formula & symmetry & case & functional & remark & result & observed \\
\hline
L10 titanium aluminide & - & - & r2SCAN & - & formation energy -0.45 eV per atom & formation enthalpy -72.7 kJ/mol \\
CsCl-type ZnLa & - & - & PW91 & without LO-TO splitting & highest zone-center phonon frequency 113 cm⁻¹ & - \\
W3Nb & Pm-3m & - & PBEsol & doubtful: the cell is unstable against strain in DFT & elastic constant C11 -44.72 GPa; elastic constant C12 420.9 GPa; elastic constant C44 -197.1 GPa & - \\
AlCuNi & P3m1 & - & WC & - & density of states within about 0.2 eV of the Fermi level 0.533 states/eV per atom; mean Fermi velocity 4.879 10⁵ m/s & - \\
Ta2W3 & C2/m & - & AM05 & - & density of states within about 0.2 eV of the Fermi level 0.506 states/eV per atom & - \\
Zn6S2Se3Te & P3m1 & - & LDA & - & formation energy -0.66 eV per atom & - \\
tetragonal yttrium niobate & - & at p = 5 GPa & HSE06@PBE & - & calculated smallest direct gap 6.106 eV & YNbO4 (C2/c) at ambient pressure: band gap 4.1 eV \\
Sr2PdO3 & Immm & +3.6% biaxial strain in the (001) plane, other dimensions held & PET-OMat-S (machine-learned potential) & - & lowest optical phonon at the zone centre (negative if imaginary) -71.51 cm⁻¹ & - \\
Hf2GaAl & Cmmm & +2% biaxial strain in the (010) plane, other dimensions held & PBE & - & density of states within about 0.2 eV of the Fermi level 0.758 states/eV per atom; energy relative to the unstrained cell 10.94 meV/atom; mean in-plane stress, positive in tension 4.671 GPa & - \\
CuK2AsCl6 & Fm-3m & - & SevenNet-l3i5 (machine-learned potential) & - & longitudinal speed of sound in a polycrystal 3.785 km/s; transverse speed of sound in a polycrystal 1.433 km/s; elastic Debye temperature 164.4 K & - \\
SnGa & P63/mmc & - & PET-MAD-S 1.6 (machine-learned potential) & - & lowest optical phonon at the zone centre (negative if imaginary) 81.50 cm⁻¹ & - \\
ZnPbTe2 & P63mc & - & PBE & - & hole mass (harmonic mean over directions) 0.863 m_e & - \\